DFT results

Crystal	Symmetry	Case	Method	Result	measured
HfO₃	Cmcm, no. 63	+0.5% biaxial strain in the (010) plane	r²SCAN+D3(BJ)	lattice constant a 4.015 Å; lattice constant b 14.34 Å; lattice constant c 3.224 Å; density 8.107 g/cm³; mean distance to the nearest neighbour 1.825 Å; shortest distance from O to its first shell of neighbours 1.505 Å	-
Ge4STe3	R3m	-	GGA-PBEsol	lattice constant a 8.177 Å; lattice constant c 10.35 Å; density 5.863 g/cm³; mean distance to the nearest neighbour 2.662 Å	-
Hg4Zn4Se7Te	P3m1	-	r²SCAN	lattice constant a 4.199 Å; lattice constant c 28.03 Å; density 6.765 g/cm³; mean distance to the nearest neighbour 2.542 Å	-
Mn₂SnGe	I4mm, no. 107	+3% biaxial strain in the (001) plane	r²SCAN	lattice constant a 2.962 Å; lattice constant c 14.10 Å; density 8.088 g/cm³; mean distance to the nearest neighbour 2.532 Å; shortest distance from Mn to its first shell of neighbours 2.480 Å; longest distance from Mn to its first shell of neighbours 2.962 Å	-
MgGa2Te4	I422	at 6 GPa	r²SCAN	lattice constant a 7.529 Å; lattice constant c 6.455 Å; density 6.119 g/cm³; mean distance to the nearest neighbour 2.679 Å; shortest distance from Te to its first shell of neighbours 2.596 Å; longest distance from Te to its first shell of neighbours 2.596 Å	-
Mg4Pt2GaSn	P-6m2	+0.5% uniaxial strain along [1-100]	r²SCAN	lattice constant a 4.504 Å; lattice constant c 8.531 Å; density 7.518 g/cm³; mean distance to the nearest neighbour 2.677 Å; shortest distance from Pt to its first shell of neighbours 2.591 Å; longest distance from Pt to its first shell of neighbours 3.029 Å	-
K₂MnS₂	Ibam, no. 72	-1.5% uniaxial strain along [100]	r²SCAN	lattice constant a 6.761 Å; lattice constant b 12.75 Å; lattice constant c 6.296 Å; density 2.413 g/cm³; mean distance to the nearest neighbour 2.734 Å; shortest distance from S to its first shell of neighbours 2.438 Å	K2MnS2 (Ibam): a = 6.932, b = 12.636, c = 6.179 Å (diffraction, on the paper's own axes)
Mn6FeGaO2	Fm-3m	-	r²SCAN	lattice constant a 8.015 Å; density 6.285 g/cm³; mean distance to the nearest neighbour 2.170 Å	-